CsCl-type TmCd (Pm-3m): theory against experiment

### Volume
| source | value | notes |
|---|---|---|
| AM05 | 24.1 Å³/atom | calculated |
| DFT-LDA | 23.99 Å³/atom | calculated |
| DFT (r2SCAN) | 24.7 Å³/atom | calculated |
| vdW-DF-cx | 24.04 Å³/atom | calculated |
| rVV10 | 25.49 Å³/atom | calculated |
| hybrid DFT (HSE06) | 25.13 Å³/atom | calculated |
| vdW-DF3-opt2 | 24.32 Å³/atom | calculated |
| optB86b-vdW | 24.38 Å³/atom | calculated |
| DFT (PBEsol) | 25.25 Å³/atom | calculated |
| DFT (PBE) | 25.26 Å³/atom | calculated |
| PBE0 | 25.03 Å³/atom | calculated |
| revTPSS | 24.16 Å³/atom | calculated |
| RPBE | 26.25 Å³/atom | calculated |
| B3LYP | 25.79 Å³/atom | calculated |
| lab | 24.21 Å³/atom | diffraction |

### Lattice constant a
| source | value | notes |
|---|---|---|
| rev-vdW-DF2 | 3.658 Å | calculated |
| DFT (PBE) | 3.697 Å | calculated |
| OFR2 | 3.638 Å | calculated |
| DFT (r2SCAN) | 3.668 Å | calculated |
| DFT-LDA | 3.634 Å | calculated |
| revTPSS | 3.642 Å | calculated |
| rVV10 | 3.708 Å | calculated |
| revPBE+D3 | 3.636 Å | calculated |
| AM05 | 3.639 Å | calculated |
| hybrid DFT (HSE06) | 3.69 Å | calculated |
| PBE0 | 3.686 Å | calculated |
| r²SCAN0 | 3.668 Å | calculated |
| DFT (PBEsol) | 3.696 Å | calculated |
| B3LYP | 3.723 Å | calculated |
| lab | 3.663 Å | CsCl type, 298 K |
| lab | 3.645 Å | diffraction |
| lab | 3.66 Å | - |